First-principles data

SnGeSi2O8 (Pm) by PBE+D3(BJ) => calculated max. energy gap near EF 2.430 eV, calculated energy gap between occupied and unoccupied states 2.430 eV
In3P2As (P3m1) by r²SCAN => calculated max. energy gap near EF 0.612 eV, calculated energy gap between occupied and unoccupied states 0.612 eV
alpha-quartz GeO2 (P3121) by HSE => calculated max. energy gap near EF 5.092 eV, calculated energy gap between occupied and unoccupied states 5.092 eV [experimental value: band gap 6.6 eV (hexagonal, quartz type)]
Zr2MoWO10 (Cm), N substituting for O (site 7 of 8), 10% N by HSE06@PBE => calculated max. energy gap near EF 1.637 eV, calculated energy gap between occupied and unoccupied states 1.637 eV, net spin magnetic moment per cell 1 Bohr magnetons, maximum atom-resolved spin moment 0.215 Bohr magnetons
LaYAl2O6 (Imm2), neutral antisite Al on the Y sublattice (Al_Y), 40-atom cell by PBE0@PBE => calculated max. energy gap near EF 7.073 eV, calculated energy gap between occupied and unoccupied states 7.073 eV
periclase (magnesium oxide) by rVV10 => calculated max. energy gap near EF 4.466 eV, calculated energy gap between occupied and unoccupied states 4.466 eV [experimental value: band gap 7.8 eV]
GaAlO3 (R3c), Pb incorporated on the Al sublattice (Pb_Al), 1 in 8 by HSE => calculated max. energy gap near EF 2.458 eV, calculated energy gap between occupied and unoccupied states 0.959 eV, net spin magnetic moment per cell 1 Bohr magnetons, maximum atom-resolved spin moment 0.148 Bohr magnetons [experimental value: GaAlO3 (alloy, R-3c): band gap 6.45 eV (film, XPS energy-loss onset)]
YScInN3 (P3m1) by r²SCAN => calculated max. energy gap near EF 1.585 eV, calculated energy gap between occupied and unoccupied states 1.585 eV
CuZn2GaS4 (I-42m), Al incorporated on the Zn sublattice (Al_Zn), 1 in 8 by r2SCAN+rVV10 => calculated max. energy gap near EF 1.687 eV, calculated energy gap between occupied and unoccupied states 0.000 eV
Bi2Se3O10 (C2/c) by HSE03 => calculated max. energy gap near EF 4.477 eV, calculated energy gap between occupied and unoccupied states 4.477 eV
NaLiNb2O6 (R3) by HSE06@PBE => calculated max. energy gap near EF 6.018 eV, calculated energy gap between occupied and unoccupied states 6.018 eV
InScNP (R3m) by HSEsol => calculated max. energy gap near EF 0.806 eV, calculated energy gap between occupied and unoccupied states 0.806 eV
Ga5AlPAs5 (Pm), neutral Al-on-Ga antisite (site 2 of 5), 24-atom cell by GGA-PBE => calculated max. energy gap near EF 0.665 eV, calculated energy gap between occupied and unoccupied states 0.665 eV
Ga4P3As (Amm2) by r2SCAN+D3(BJ) => calculated max. energy gap near EF 1.673 eV, calculated energy gap between occupied and unoccupied states 1.673 eV [experimental value: GaP0.75As0.25 (alloy, F-43m): band gap 2.12 eV (300 K, indirect, single-crystal epitaxial film, optical measurement)]
cesium tetrafluorobromate (C2/m), S incorporated on the Br sublattice (S_Br) (site 2 of 2), 1 in 4 by HSE06@PBE => calculated max. energy gap near EF 3.171 eV, calculated energy gap between occupied and unoccupied states 3.171 eV, net spin magnetic moment per cell 1 Bohr magnetons, maximum atom-resolved spin moment 0.397 Bohr magnetons
Li2CdZnP2 (R3m), Al substituting for Zn, under +2% of biaxial strain in the (0001) plane ({111} on the underlying cubic axes), 1 in 4 by GGA-PBEsol => calculated max. energy gap near EF 0.927 eV, calculated energy gap between occupied and unoccupied states 0.000 eV